First-principles data

| Crystal | Symmetry | Case | Functional | Remark | Result | observed |
|---|---|---|---|---|---|---|
| monoclinic Cu-Au-Sn compound Cu3Au2Sn | C2/m | - | PBEsol | - | electronic DOS in a window of about ±0.2 eV centered on the Fermi energy 0.298 states/eV per atom | - |
| trigonal Al3As2Bi | P3m1 | on the lattice of Al3As2Sb | TASK | - | computed band gap Eg 1.0 eV | - |
| Al | - | -2.4% uniaxial strain along [111] | r2SCAN | doubtful: the k-mesh, or the interpolation on it, may be too coarse | mean atomic volume 16 Å3/atom | unstrained Al (Fm-3m): volume = 16.60 Å³/atom (diffraction) |
| Pd7Fe | Fm-3m | - | r2SCAN | - | mass per unit volume 11.31 g/cc; mean NN distance 2.749 Å; a 7.776 Å; average of the 12 shortest interatomic distances from the Fe site 2.749 Å | - |
| BaSrW2O8 | I-4 | - | PBEsol | - | computed band gap Eg 4.4 eV | - |
| orthorhombic Al-Ta-W compound AlTaW4 | Cmmm | - | PET-OMAD-S (machine-learned potential) | - | Hill shear modulus 94.77 GPa; Young's modulus (Voigt–Reuss–Hill average) 249.9 GPa; Poisson's ratio (Voigt–Reuss–Hill average) 0.319; polycrystalline longitudinal sound velocity 4.648 km/s; polycrystalline transverse sound velocity 2.398 km/s; Debye temperature ΘD from the average sound velocity 318.3 K | - |
| rhombohedral calcium zinc oxide (Ca2Zn3O5) | R3m | - | MACE-MPA-0 (machine-learned potential) | - | formation enthalpy -2.0 eV atom⁻¹ | - |
| trigonal indium bismuth selenide (In2Bi2Se5) | P-3m1 | - | BEEF-vdW | - | Hill shear modulus 11.85 GPa; Young's modulus (Voigt–Reuss–Hill average) 29.35 GPa; C11 57.23 GPa; C12 18.63 GPa; C13 9.04 GPa; C33 16.09 GPa | - |
| In7As2Sb5 | R3m | +0.75% uniaxial strain along [11-20] | revPBE0 | - | computed band gap Eg 0.4 eV | - |
| tetragonal manganese cobalt germanide (Mn3Co4Ge) | I4/mmm | +1.6% biaxial strain in the (100) plane, other dimensions held | PBEsol | - | electronic DOS in a window of about ±0.2 eV centered on the Fermi energy 0.603 states/eV per atom; spin polarisation in the vicinity of the Fermi level 97.94 %; largest local magnetic moment (spin contribution) 2.943 Bohr magnetons; total energy per atom referenced to zero strain 9.246 meV/atom; mean biaxial stress (tension positive) 7.856 GPa | - |
| tetragonal Sr-Mg-Ta-Pt compound SrMgTaPt2 | I-4m2 | - | r2SCAN | - | formation enthalpy -0.6 eV atom⁻¹ | - |
| trigonal TaMoCSe2 | P3m1 | - | rVV10 | - | formation enthalpy -0.5 eV atom⁻¹ | - |